{"formula": "B2 TiCo", "xc": "RPBE", "isotropic shear modulus [GPa]": 68.4, "isotropic Young's modulus [GPa]": 179, "isotropic Poisson's ratio": 0.306, "elastic constant C11 [GPa]": 245, "elastic constant C12 [GPa]": 108, "elastic constant C13 [GPa]": 108, "experiment": "shear modulus = 54 GPa, Young's modulus = 143 GPa, C11 = 203 GPa (rectangular parallelepiped resonance), C12 = 129 GPa (rectangular parallelepiped resonance)"}
{"formula": "EuPO4", "sg": "P2_1/c", "xc": "HSEsol", "isotropic shear modulus [GPa]": 65.7, "isotropic Young's modulus [GPa]": 169, "isotropic Poisson's ratio": 0.288, "elastic constant C11 [GPa]": 268, "elastic constant C12 [GPa]": 74.9, "elastic constant C13 [GPa]": 84.9, "experiment": "shear modulus = 63 GPa (monazite), Young's modulus = 158 GPa (monazite)"}
{"formula": "alpha-WSi2", "xc": "LAK", "isotropic shear modulus [GPa]": 206, "isotropic Young's modulus [GPa]": 476, "isotropic Poisson's ratio": 0.158, "elastic constant C11 [GPa]": 450, "elastic constant C12 [GPa]": 117, "elastic constant C13 [GPa]": 94.7, "experiment": "shear modulus = 204 GPa, Young's modulus = 468 GPa, Poisson's ratio = 0.14, C11 = 442.8 GPa, C12 = 121.7 GPa, C13 = 81 GPa"}
{"formula": "BaV6O11", "sg": "P63/mmc", "xc": "revPBE", "isotropic shear modulus [GPa]": 85.9, "isotropic Young's modulus [GPa]": 221, "isotropic Poisson's ratio": 0.287, "elastic constant C11 [GPa]": 317, "elastic constant C12 [GPa]": 139, "elastic constant C13 [GPa]": 105}
{"formula": "K2Mg(CO3)2", "sg": "R-3m", "xc": "DFT (PBE)", "isotropic shear modulus [GPa]": 26.1, "isotropic Young's modulus [GPa]": 66.5, "isotropic Poisson's ratio": 0.275, "elastic constant C11 [GPa]": 146, "elastic constant C12 [GPa]": 48.2, "elastic constant C13 [GPa]": 20.2}
{"formula": "chromium silicide Cr3Si", "sg": "Pm-3n", "xc": "PBE0", "isotropic shear modulus [GPa]": 73.3, "isotropic Young's modulus [GPa]": 176, "isotropic Poisson's ratio": 0.201, "experiment": "shear modulus = 137 GPa, Young's modulus = 350 GPa, Poisson's ratio = 0.286"}
{"formula": "C15 HfV2", "sg": "Fd-3m", "xc": "optB88-vdW", "isotropic shear modulus [GPa]": 2.99, "isotropic Young's modulus [GPa]": 8.91, "isotropic Poisson's ratio": 0.490, "elastic constant C11 [GPa]": 156, "elastic constant C12 [GPa]": 147, "elastic constant C13 [GPa]": 147, "experiment": "Poisson's ratio = 0.37 (300 K, ultrasonic), C11 = 128 GPa (Laves C15, 200 K), C12 = 102 GPa (Laves C15, 200 K)"}
{"formula": "MnP-type CrAs", "xc": "r2SCAN+D3", "isotropic shear modulus [GPa]": 70.2, "isotropic Young's modulus [GPa]": 173, "isotropic Poisson's ratio": 0.233, "elastic constant C11 [GPa]": 188, "elastic constant C12 [GPa]": 74.5, "elastic constant C13 [GPa]": 73.7}
{"formula": "Sr(NO3)2", "sg": "Pa-3", "xc": "DFT (PBE)", "isotropic shear modulus [GPa]": 10.5, "isotropic Young's modulus [GPa]": 28.0, "isotropic Poisson's ratio": 0.338, "elastic constant C11 [GPa]": 38.1, "elastic constant C12 [GPa]": 24.3, "elastic constant C13 [GPa]": 24.3, "experiment": "shear modulus = 13.8 GPa (298 K, Hill average of single-crystal elastic constants), Young's modulus = 36 GPa (298 K, Hill average of single-crystal elastic constants), Poisson's ratio = 0.302 (298 K, Hill average of single-crystal elastic constants), C11 = 42.55 GPa (293 K, ultrasonic), C12 = 29.21 GPa (cubic, single crystal, 293 K)"}
{"formula": "Fe2As", "sg": "P4/nmm", "xc": "rVV10", "isotropic shear modulus [GPa]": 35.2, "isotropic Young's modulus [GPa]": 97.1, "isotropic Poisson's ratio": 0.379, "elastic constant C11 [GPa]": 172, "elastic constant C12 [GPa]": 82.9, "elastic constant C13 [GPa]": 117}
{"formula": "rock salt NaCl", "xc": "rev-vdW-DF2", "isotropic shear modulus [GPa]": 16.3, "isotropic Young's modulus [GPa]": 40.4, "isotropic Poisson's ratio": 0.243, "elastic constant C11 [GPa]": 57.4, "elastic constant C12 [GPa]": 10.7, "elastic constant C13 [GPa]": 10.7, "experiment": "shear modulus = 14.8 GPa (treated as isotropic solid), Young's modulus = 40 GPa (polycrystal, hot forged), Poisson's ratio = 0.26 (single crystal, 300 K, isotropic average of handbook single-crystal elastic constants), C11 = 49 GPa (rock salt), C12 = 13 GPa"}
{"formula": "rutile NiF2", "sg": "P4_2/mnm", "xc": "revPBE", "isotropic shear modulus [GPa]": 39.4, "isotropic Young's modulus [GPa]": 104, "isotropic Poisson's ratio": 0.316, "elastic constant C11 [GPa]": 118, "elastic constant C12 [GPa]": 79.7, "elastic constant C13 [GPa]": 71.0, "experiment": "shear modulus = 45.9 GPa, Poisson's ratio = 0.331 (rutile, 300 K, Hill average from single-crystal elastic constants, ultrasonic pulse), C11 = 145 GPa (300 K, ultrasonic pulse superposition), C12 = 110.4 GPa (300 K, ultrasonic pulse superposition), C13 = 90.9 GPa (300 K, ultrasonic pulse superposition)"}
{"formula": "ilmenite-type MgSiO3", "xc": "PBE+D3", "isotropic shear modulus [GPa]": 125, "isotropic Young's modulus [GPa]": 310, "isotropic Poisson's ratio": 0.241, "elastic constant C11 [GPa]": 434, "elastic constant C12 [GPa]": 143, "elastic constant C13 [GPa]": 77.3, "experiment": "shear modulus = 132 GPa (ilmenite structure, 298 K, isotropic average), Poisson's ratio = 0.24 (akimotoite), C11 = 472 GPa (ilmenite structure, 298 K), C12 = 168 GPa (ilmenite structure, 298 K), C13 = 70 GPa (ilmenite, single crystal); MgSiO3 (phase not stated): Young's modulus = 90 GPa (ceramic)"}
{"formula": "barium boride BaB6", "sg": "Pm-3m", "xc": "DFT (LDA)", "isotropic shear modulus [GPa]": 141, "isotropic Young's modulus [GPa]": 326, "isotropic Poisson's ratio": 0.158, "elastic constant C11 [GPa]": 416, "elastic constant C12 [GPa]": 30.7, "elastic constant C13 [GPa]": 30.7, "experiment": "Young's modulus = 385 GPa (CaB6 type)"}
{"formula": "orthorhombic CaGeO3 perovskite", "xc": "SCAN", "isotropic shear modulus [GPa]": 115, "isotropic Young's modulus [GPa]": 289, "isotropic Poisson's ratio": 0.252, "elastic constant C11 [GPa]": 331, "elastic constant C12 [GPa]": 120, "elastic constant C13 [GPa]": 113, "experiment": "shear modulus = 109 GPa (perovskite, isotropic aggregate)"}
{"formula": "Mo2N", "sg": "I41/amd", "xc": "vdW-DF2", "isotropic shear modulus [GPa]": 59.2, "isotropic Young's modulus [GPa]": 165, "isotropic Poisson's ratio": 0.392, "elastic constant C11 [GPa]": 432, "elastic constant C12 [GPa]": 124, "elastic constant C13 [GPa]": 214, "experiment": "Mo2N (fcc, Fm-3m): Young's modulus = 401 GPa (film, nanoindentation)"}
{"formula": "C16 Zr2Ni", "sg": "I4/mcm", "xc": "DFT (r2SCAN)", "isotropic shear modulus [GPa]": 17.4, "isotropic Young's modulus [GPa]": 49.9, "isotropic Poisson's ratio": 0.432, "elastic constant C13 [GPa]": 88.8, "elastic constant C33 [GPa]": 161, "elastic constant C44 [GPa]": 24.3, "experiment": "C13 = 85 GPa (CuAl2 (C16) type), C33 = 144.8 GPa (single crystal, 293 K), C44 = 23.99 GPa (single crystal, 293 K); Zr2Ni (I4/mcm): Young's modulus = 76.82 GPa (polycrystal, film, nanoindentation)"}
{"formula": "Rb2CuCl4", "sg": "Cmce", "xc": "HSE06+D3", "isotropic shear modulus [GPa]": 8.35, "isotropic Young's modulus [GPa]": 22.1, "isotropic Poisson's ratio": 0.325, "elastic constant C11 [GPa]": 51.4, "elastic constant C12 [GPa]": 13.1, "elastic constant C13 [GPa]": 13.2}
{"formula": "wurtzite BeO", "xc": "hybrid DFT (HSE06)", "isotropic shear modulus [GPa]": 167, "isotropic Young's modulus [GPa]": 402, "isotropic Poisson's ratio": 0.206, "elastic constant C11 [GPa]": 464, "elastic constant C12 [GPa]": 128, "elastic constant C13 [GPa]": 91.4, "experiment": "shear modulus = 162 GPa (bromellite, isotropic average), Young's modulus = 386 GPa (α, 99.5% BeO ceramic), Poisson's ratio = 0.26 (ceramic, 99.5% BeO), C11 = 470 GPa (bromellite), C12 = 126.5 GPa (wurtzite, 298 K, ultrasonic), C13 = 88.48 GPa (single crystal)"}
{"formula": "B2 CuZn", "xc": "r2SCAN+D3", "isotropic shear modulus [GPa]": 43.8, "isotropic Young's modulus [GPa]": 119, "isotropic Poisson's ratio": 0.363, "elastic constant C11 [GPa]": 158, "elastic constant C12 [GPa]": 140, "elastic constant C13 [GPa]": 140, "experiment": "shear modulus = 36.9 GPa (298 K, Hill average of single-crystal elastic constants, ultrasonic), Poisson's ratio = 0.356 (298 K, adiabatic, Hill average of single-crystal elastic constants, ultrasonic), C11 = 129.1 GPa (single crystal), C12 = 109.7 GPa (bcc, single crystal, ordered); CuZn (bcc): Young's modulus = 98.067 GPa (polycrystal)"}
{"formula": "scheelite-type BaWO4", "sg": "I41/a", "xc": "r2SCAN+D3", "isotropic shear modulus [GPa]": 26.9, "isotropic Young's modulus [GPa]": 71.1, "isotropic Poisson's ratio": 0.320, "elastic constant C11 [GPa]": 102, "elastic constant C12 [GPa]": 60.9, "elastic constant C13 [GPa]": 46.0}
{"formula": "C54 TiSi2", "xc": "MS2", "isotropic shear modulus [GPa]": 120, "isotropic Young's modulus [GPa]": 285, "isotropic Poisson's ratio": 0.185, "elastic constant C11 [GPa]": 330, "elastic constant C12 [GPa]": 26.8, "elastic constant C13 [GPa]": 86.6, "experiment": "shear modulus = 115 GPa, Young's modulus = 244 GPa (polycrystal, nanoindentation at 50 mN), Poisson's ratio = 0.188 (single crystal, Hill average of Nakamura's measured elastic constants)"}
{"formula": "cubic SrF2", "sg": "Fm-3m", "xc": "vdW-DF3-opt2", "isotropic shear modulus [GPa]": 34.7, "isotropic Young's modulus [GPa]": 89.9, "isotropic Poisson's ratio": 0.296, "elastic constant C11 [GPa]": 125, "elastic constant C12 [GPa]": 47.4, "elastic constant C13 [GPa]": 47.4, "experiment": "shear modulus = 34.9 GPa (260 K, Hill average of single-crystal elastic constants), Young's modulus = 88 GPa (298 K), Poisson's ratio = 0.29 (cubic, polycrystal, 293 K), C11 = 123.5 GPa (fluorite, single crystal, 300 K, ultrasonic), C12 = 43.05 GPa (fluorite, single crystal, 300 K, ultrasonic)"}
{"formula": "tetragonal spinel Mn3O4", "xc": "PBE0", "isotropic shear modulus [GPa]": 53.0, "isotropic Young's modulus [GPa]": 141, "isotropic Poisson's ratio": 0.333, "elastic constant C11 [GPa]": 286, "elastic constant C12 [GPa]": 82.5, "elastic constant C13 [GPa]": 102}
{"formula": "ytterbium silver germanide YbAgGe", "sg": "P-62m", "xc": "optB86b-vdW", "isotropic shear modulus [GPa]": 34.6, "isotropic Young's modulus [GPa]": 89.9, "isotropic Poisson's ratio": 0.301, "elastic constant C11 [GPa]": 112, "elastic constant C12 [GPa]": 49.1, "elastic constant C13 [GPa]": 63.2, "experiment": "C11 = 61.8 GPa (hexagonal, single crystal, 4.2 K, zero field, ultrasonic phase comparison)"}
{"formula": "chalcopyrite AgGaSe2", "sg": "I-42d", "xc": "vdW-DF3-opt2", "isotropic shear modulus [GPa]": 14.9, "isotropic Young's modulus [GPa]": 41.1, "isotropic Poisson's ratio": 0.376, "elastic constant C11 [GPa]": 71.9, "elastic constant C12 [GPa]": 48.8, "elastic constant C13 [GPa]": 48.1, "experiment": "C11 = 80.1 GPa (inelastic neutron scattering), C12 = 51.6 GPa (inelastic neutron scattering), C13 = 52.6 GPa (inelastic neutron scattering)"}
{"formula": "triclinic CuWO4", "xc": "r2SCANh", "isotropic shear modulus [GPa]": 59.5, "isotropic Young's modulus [GPa]": 154, "isotropic Poisson's ratio": 0.291, "elastic constant C11 [GPa]": 201, "elastic constant C12 [GPa]": 112, "elastic constant C13 [GPa]": 111}
{"formula": "L12 ScAl3", "sg": "Pm-3m", "xc": "DFT (r2SCAN)", "isotropic shear modulus [GPa]": 79.7, "isotropic Young's modulus [GPa]": 186, "isotropic Poisson's ratio": 0.170, "elastic constant C11 [GPa]": 198, "elastic constant C12 [GPa]": 42.4, "elastic constant C13 [GPa]": 42.4, "experiment": "shear modulus = 68.4 GPa (polycrystal, ultrasonic pulse echo), Young's modulus = 166 GPa (295 K), Poisson's ratio = 0.201"}
{"formula": "potassium niobium oxide KNbO3", "sg": "Pm-3m", "xc": "vdW-DF2", "isotropic shear modulus [GPa]": 108, "isotropic Young's modulus [GPa]": 266, "isotropic Poisson's ratio": 0.231, "elastic constant C11 [GPa]": 352, "elastic constant C12 [GPa]": 70.9, "elastic constant C13 [GPa]": 70.9, "experiment": "C11 = 255 GPa (cubic, high-temperature cubic phase), C12 = 80 GPa (cubic, high-temperature cubic phase)"}
{"formula": "β-SiC", "xc": "hybrid DFT (HSE06)", "isotropic shear modulus [GPa]": 202, "isotropic Young's modulus [GPa]": 470, "isotropic Poisson's ratio": 0.163, "elastic constant C11 [GPa]": 416, "elastic constant C12 [GPa]": 141, "elastic constant C13 [GPa]": 141, "experiment": "shear modulus = 168 GPa (β, ZnS type), Young's modulus = 470 GPa (sphalerite), Poisson's ratio = 0.192 (β, ZnS type), C11 = 390 GPa (cubic), C12 = 136 GPa (3C)"}
{"formula": "C15 TaV2", "xc": "BLYP", "isotropic shear modulus [GPa]": 26.6, "isotropic Young's modulus [GPa]": 76.2, "isotropic Poisson's ratio": 0.431, "elastic constant C11 [GPa]": 226, "elastic constant C12 [GPa]": 162, "elastic constant C13 [GPa]": 162, "experiment": "shear modulus = 47.8 GPa (10 K, resonant ultrasound spectroscopy), Poisson's ratio = 0.375 (300 K, resonant ultrasound spectroscopy); TaV2 (alloy, Im-3m): Young's modulus = 143.8 GPa (295 K, resonant ultrasound spectroscopy)"}
{"formula": "rock-salt RbCl", "sg": "Fm-3m", "xc": "RPBE", "isotropic shear modulus [GPa]": 6.44, "isotropic Young's modulus [GPa]": 16.2, "isotropic Poisson's ratio": 0.255, "elastic constant C11 [GPa]": 22.6, "elastic constant C12 [GPa]": 5.2, "elastic constant C13 [GPa]": 5.2, "experiment": "shear modulus = 7.64 GPa (rock salt, 300 K, Hill average of single-crystal elastic constants, ultrasonic pulse), Young's modulus = 21 GPa (cubic, polycrystal, 293 K), Poisson's ratio = 0.29 (cubic, 293 K, polycrystal average from single-crystal data), C11 = 36.1 GPa (single crystal, 300 K), C12 = 6.2 GPa (cubic, 298 K)"}